First-principles data

| crystal | space group | case | functional | remark | result | measured |
|---|---|---|---|---|---|---|
| tetragonal TaRu | - | - | r²SCAN | - | mean atomic volume 15.7 Å³ per atom | volume 15.79 Å³/atom (diffraction) |
| monoclinic CsGeSbS4 | #4 | - | Meep, on r²SCAN+rVV10 with the gap of HSE06 | - | polarization extinction ratio (PER) of the wire grid at 193 nm 31.9 dB; wire-grid polarizer transmittance at 193 nm 27 % | - |
| triclinic V2Te2O7F2 | #2 | - | r²SCAN+U+rVV10 | without scattering by spins | a-axis lattice thermal conductivity κ_lat at 300 K (r2SCAN+U, phonon BTE) 2.60 W m-1 K-1; r2SCAN+U phonon thermal conductivity in the b direction at 300 K from the Boltzmann transport equation 1.21 W m-1 K-1; c-axis lattice thermal conductivity at 300 K from the Boltzmann transport equation with r2SCAN+U 2.70 W m-1 K-1; κ_l,avg (300 K, isotopically pure, BTE, r²SCAN+U) 2.15 W m-1 K-1; largest eigenvalue of κ_lat (r2SCAN+U, phonon BTE, T = 300 K) 2.86 W m-1 K-1 | - |
| cubic Fe2Pd | #227 | (110) face | r²SCAN | - | E_vac − E_F 4.17 eV | - |
| tetragonal Hf2TiTe2 | #139 | (001) face | r²SCAN+D4 | - | E_vac − E_F 3.91 eV | - |
| orthorhombic OsTe3 | #58 | (001) face | r²SCAN+rVV10 | - | E_vac − E_F 4.85 eV | - |
| monoclinic ScGaNb2O8 | #8 | (010) face | r²SCAN | - | surface energy γ 0.92 J m⁻² | - |
| cubic RbRu(CN)3 | #225 | (410) face | r²SCAN+rVV10 | perhaps lowered by a distortion | surface energy γ 0.83 J m⁻² | - |
| MgIn | I41/a | (130) surface | r²SCAN | - | E_vac − E_F 3.95 eV | - |
| rhombohedral Co2Si3Se3 | #148 | - | r²SCAN+rVV10 | - | computed energy gap 0.86 eV | - |
| cubic Ta3Os | #223 | (110) face | r²SCAN | - | surface energy γ 3.28 J m⁻² | - |
| orthorhombic Be3TeSe2 | #44 | - | r²SCAN+rVV10 | - | compression modulus 73 GPa | - |
| cubic ZnMnIn4O8 | #216 | - | r²SCAN+U | - | mean atomic volume 13.0 Å³ per atom | - |
| MgAl3GeN5 | P21 | - | r²SCAN | - | formation energy per atom -1.26 eV per atom | - |
| Hf3Ti | P63/mmc | - | r²SCAN | - | compression modulus 111 GPa | - |
| monoclinic ordered GeSe0.5S0.5 | #11 | - | optB86b-vdW | - | formation energy per atom -0.29 eV per atom | - |
| monoclinic PbSe4 | #4 | - | r²SCAN+rVV10 | - | compression modulus 22 GPa | - |
| orthorhombic Ca3Al4 | #71 | - | r²SCAN, for the best-conducting or the mean polarisation | - | lowest plasmon excitation energy (polarization-averaged or polarized along the best-conducting direction) 12.45 eV | - |
| orthorhombic Sc3ZrNb2N6 | #63 | - | PBEsol | - | Allen–Dynes logarithmic average frequency 39.3 meV; intrinsic London penetration depth 78 nm; superconducting coherence length in the clean limit 324 nm; relative spread of the superconducting gap Δ_k across the Fermi surface 41 %; product λ⟨ω²⟩ of EPC constant and mean square phonon frequency 930 meV² | - |
| Li2MgTa2Nb2O8 | P2/m | - | r²SCAN | - | crystallographic density D_x 7.73 g/cm^3; energy above the convex hull of competing phases 28 meV per atom; crystal binding energy relative to isolated atoms 6.41 eV per atom | - |
| orthorhombic LaP3N6 | #61 | - | r²SCAN | - | formation energy per atom -0.95 eV per atom | - |
| orthorhombic K2LiAsO4 | #19 | temperature: 300 | r²SCAN | - | phonon thermal conductivity κ_ph in the direction where it is highest, from the Boltzmann equation with r2SCAN at 300 K 0.92 W m-1 K-1; isotopically pure average lattice thermal conductivity at 300 K (r2SCAN, BTE) 0.83 W m-1 K-1; 4ph scattering rate Γ_4ph normalised by the total rate for heat-carrying modes at 300 K (BTE with r2SCAN force constants) 22.0 %; cutoff MFP giving half of the total lattice thermal conductivity at 300 K by the BTE with the r2SCAN meta-GGA 4.7 nm; lattice thermal conductivity along the a axis at 300 K from the Boltzmann transport equation with r2SCAN 0.92 W m-1 K-1; component of the lattice thermal conductivity tensor along b at 300 K (DFT-r2SCAN, BTE) 0.88 W m-1 K-1 | - |
| zinc-blende GaAs | F-43m | (100) surface | r²SCAN+rVV10 | - | surface energy γ 1.11 J m⁻² | GaAs (F-43m): surface energy 0.87 J/m² ((110) face, fracture energy, fracture experiments) |
| orthorhombic Hf2IrPtSnBi | #25 | - | Meep, on r²SCAN with the gap of HSE06 | - | polarization extinction ratio (PER) of the wire grid at 365 nm 53.4 dB; wire-grid polarizer transmittance at 365 nm 55 % | - |
| Cu3Ta7O19 | P-1 | temperature: 300 | r²SCAN+U | - | c-axis lattice thermal conductivity at 300 K from the Boltzmann transport equation with r2SCAN+U 2.73 W m-1 K-1 | - |
| tetragonal ordered MgTe0.5Se0.5 | #115 | temperature: 300 | Boltzmann equation in PET-MAD, on a structure that the potential relaxed and DFT didn't | - | off-diagonal fraction κ_OD/κ_L at 300 K (phonon Boltzmann transport, MLFF) 0.37 %; fraction of the scattering of heat-carrying phonons arising from four-phonon (4ph) processes at 300 K in a Boltzmann transport calculation with a machine learning interatomic potential (MLIP) 15.6 %; Λ_50 at 300 K (phonon BTE, MLIP) 100.6 nm; κ_ph(300 K) along a from Boltzmann transport with a machine-learned force field 15.47 W m-1 K-1; lattice contribution to the thermal conductivity along b at 300 K (Boltzmann transport, ML interatomic potential) 15.47 W m-1 K-1; lattice contribution to the c-axis thermal conductivity at 300 K from Boltzmann transport theory with a machine learning potential (MLP) 13.21 W m-1 K-1 | - |
| monoclinic ScTi4N5 | #12 | - | r²SCAN | - | compression modulus 275 GPa | - |
| trigonal Sr2TiTa2WO12 | #143 | - | HSE06 | - | ε_∞ 3.67; lowest Γ-point optical vibrational wavenumber 35 cm⁻¹; highest optical phonon frequency for q → 0 including the nonanalytic term 856 cm⁻¹ | - |
| Ca4ZrTi3Si4O20 | P-1 | - | PBE0 | without LO-TO splitting | highest phonon wavenumber at q = 0 (without LO–TO splitting) 1016 cm⁻¹ | - |
| monoclinic NaTi2BrCl8 | #4 | - | Boltzmann equation in r²SCAN+U+rVV10 | - | off-diagonal share of the phonon thermal conductivity at 300 K in an r2SCAN+U BTE calculation 48.00 %; smallest principal value of the lattice thermal conductivity tensor at 300 K from the Boltzmann transport equation with r²SCAN+U 0.42 W m-1 K-1; ratio of κ_ph along the most conductive direction to that along the least conductive (300 K, Boltzmann equation, r²SCAN+U) 1.59; mean fractional linewidth ⟨Γ/ω⟩ at T = 300 K from the r2SCAN+U phonon Boltzmann equation 7.00 %; isotropic average of κ_ph (300 K, r²SCAN+U including dispersion interactions) 0.53 W m-1 K-1 | - |
| Ti4GeSi3 | P21/m | (011) surface | r²SCAN | - | E_vac − E_F 4.11 eV | - |
| TiGeWO6 | P1 | - | r²SCANh | - | net magnetization 0.00 μ_B/atom | - |